First-principles data

[PBE] KZnP (P63/mmc) (remark: without LO-TO splitting): highest phonon wavenumber at q = 0 (without LO–TO splitting) = 310 cm^-1
[MACE-MPA-0+D3(BJ) (machine-learned potential)] Cu2InGaO4 (P-3m1), +0.5% uniaxial strain along [0001] (remark: without LO-TO splitting): highest phonon wavenumber at q = 0 (without LO–TO splitting) = 670 cm^-1
[LDA] Na3FeO4 (Pmn21), (001)-plane biaxial strain: +0.8%: atomic volume = 12.0 A^3/atom
[GFN1-xTB (tight binding)] TiS2 (P-3m1), (0001)-plane biaxial strain: +3% (remark: doubtful: it relaxed to a cell whose proportions differ from the given one's by over 8%): softest optical mode frequency at q = 0 (negative if unstable) = 210.5 cm^-1
[GLLB-SC] Ga3AlSb4 (P3m1): me* = 0.04 m0
[LDA] Au2InSn (P4mm), at 4 GPa: D(E) averaged from about 0.2 eV below to about 0.2 eV above EF = 0.329 states/eV per atom, average electron speed at the Fermi level = 10.18 10⁵ m/s
[PET-OMAD-S (machine-learned potential)] In3Al5N8 (P3m1), +1.5% [0001] uniaxial strain: strain-induced change in total energy = 2.400 meV atom⁻¹, longitudinal stress in uniaxial tension (+) or compression (−) = 4.168 GPa
[CHGNet 0.3.0 (machine-learned potential)] theta-TaN (P-6m2), (0001)-plane biaxial strain: +0.5%: atomic volume = 11.0 A^3/atom; vs experimental value: unstrained TaN (P-6m2): volume = 10.78 Å³/atom (diffraction)
[r²SCAN] Zr10AlGaPb6 (P-31m): crystallographic density Dx = 9.347 g/cm^3, mean nearest-neighbor separation = 2.894 angstrom, a-axis length = 8.809 angstrom, lattice parameter c = 5.953 angstrom, average distance from the Pb site to its 9 nearest neighbors = 3.098 angstrom
[PBE] InAl3N4 (Pm): crystallographic density Dx = 4.405 g/cm^3, mean nearest-neighbor separation = 1.926 angstrom, a-axis length = 5.233 angstrom, lattice parameter b = 3.221 angstrom, lattice parameter c = 5.631 angstrom, β (conventional cell) = 90.31 °
[PBE] c-BN: Poisson's ratio νH in the Hill approximation = 0.119, HV (empirical estimate) = 57.75 GPa, longitudinal wave velocity of the polycrystalline aggregate = 15.97 km/s, polycrystalline shear wave velocity = 10.50 km/s, Debye temperature (elastic) = 1891 K; vs experimental value: Poisson's ratio = 0.12 (cubic), Knoop hardness = 4700 kgf/mm² (cubic, HK 50), longitudinal speed of sound = 16420 m/s (zinc blende, average calculated from measured elastic moduli), transverse speed of sound = 10780 m/s (zinc blende, average calculated from measured elastic moduli), Debye temperature = 1700 K (zincblende)
[ADP (force field)] TaCu (R-3m), (0001)-plane biaxial strain: +2.25% (remark: doubtful: it relaxed to a cell whose proportions differ from the given one's by over 8%): strain-induced change in total energy = 9.833 meV atom⁻¹, average in-plane normal stress (+ tensile, − compressive) = 4.284 GPa
[PBEsol] GaIn3O6 (Pm), +2% uniaxial strain along [100] (remark: doubtful): hole conductivity effective mass (directional harmonic mean) = 1.927 m0
[PBE] ZrTiPtSe6 (R3), cell parameters taken from ZrSnPtSe6: calculated energy band gap = 0.31 eV
[MACE-MPA-0 (machine-learned potential)] CaInAlO4 (R3m): atomic volume = 13.0 A^3/atom
[LDA] ScInO3 (R32): hole conductivity effective mass (directional harmonic mean) = 1.370 m0